[r2SCAN+rVV10] ZnTi8Sb2 (#12), (110) slab, 7.8 Å film: calculated band-gap energy = 0.00 eV
[HSEsol] SnHfSe4 (#11), 2D sheet, 2 layers: calculated band-gap energy = 1.26 eV
[PBEsol+D3] InSbSeTe2 (R-3m), sheet, 1 layer: calculated band-gap energy = 0.47 eV
[HSE06 hybrid DFT] Ag2K (#194): calculated band-gap energy = 0.00 eV
[HSE06 hybrid DFT] CrCa2SbO6 (#14): calculated band-gap energy = 3.58 eV
[HSE06 hybrid DFT] Ga2Ca3P4 (#15): calculated band-gap energy = 1.69 eV
[HSE06 hybrid DFT] Ga2PdRu (#225), (110) slab, 4.3 Å film: calculated band-gap energy = 0.00 eV
[HISS] Ga3V4Ta (#71): calculated band-gap energy = 0.00 eV
[PBEsol+DMFT] TaNbP2 (Pc), (010) surface, 4.7 Å film: calculated band-gap energy = 0.00 eV
[DFT (PBEsol)] CsNa4LiBi2 (P3m1): calculated band-gap energy = 0.00 eV
[N12-SX] Al2Ga3InN6 (#157): calculated band-gap energy = 3.62 eV
[HSE06 hybrid DFT] Ga2In2N3As (#8), (010) slab, 5.1 Å film: calculated band-gap energy = 1.26 eV
[r2SCAN meta-GGA] CaLa2ZrO6 (P21/c), (010) surface, 6.0 Å film: calculated band-gap energy = 3.58 eV
[TM] Co2CsS2 (#139): calculated band-gap energy = 0.00 eV
[DFT-LDA] Bi2Sr4O (#107), (100) slab, 5.0 Å film: calculated band-gap energy = 0.95 eV
[optB88-vdW] LiInI4O12 (P-1), sheet, 1 layer: calculated band-gap energy = 3.23 eV [experiment: bulk LiInI4O12 (P-1): band gap 4.27 eV (optical diffuse reflectance)]
[DFT-LDA] MgScZr (I4mm), (110) surface, 11.3 Å film: calculated band-gap energy = 0.00 eV
[r2SCAN meta-GGA] WPt2 (Immm), (010) surface, 7.9 Å film: calculated band-gap energy = 0.00 eV
[HSE06 hybrid DFT] Zr2Y2N3 (#12), (001) slab, 5.5 Å film: calculated band-gap energy = 0.00 eV
[r2SCAN meta-GGA] AuPtLaSi2 (#129), (100) slab, 12.9 Å film: calculated band-gap energy = 0.00 eV
[HSEsol] Ba2SbSnP (#11): calculated band-gap energy = 0.38 eV
[vdW-DF-C09] BiAsSe3 (R3m), sheet, 3 layers: calculated band-gap energy = 0.37 eV
[HSE06 hybrid DFT] Ga3Pt2Sc3, film, in (10-10) orientation,, about 12 Å thick (on the ordered crystal's own axes), with Ir for the outermost Pt: calculated band-gap energy = 0.00 eV
[HSE06 hybrid DFT] CrAg2O2, film, in (10-10) orientation,, about 10 Å thick: calculated band-gap energy = 0.00 eV
[HISS] Al2CuNi3 (#123), (110) slab, 6.1 Å film: calculated band-gap energy = 0.00 eV
[GW (G₀W₀@PBEsol)] Au2SrSiSe4 (#23), (010) slab, 11.6 Å film: calculated band-gap energy = 2.65 eV
[DFT (PBEsol)] WNb, film, in (010) orientation,, about 11 Å thick ({100} on the underlying cubic axes), with Mo for the outermost W: calculated band-gap energy = 0.00 eV
[HISS] NiCo2Fe3 (#99), (110) slab, 3.5 Å film: calculated band-gap energy = 0.00 eV
[r2SCAN+SOC] Sr2CN2F2 (#164): calculated band-gap energy = 4.11 eV
[HSE06 hybrid DFT] Ir5Fe (#8), (010) slab, 8.1 Å film: calculated band-gap energy = 0.00 eV
[r2SCAN meta-GGA] LuNa3Cl6 (#148), (10-10) slab, 8.1 Å film: calculated band-gap energy = 5.36 eV
[TASK] MoHfSi (#189), (10-10) slab, 18.2 Å film: calculated band-gap energy = 0.00 eV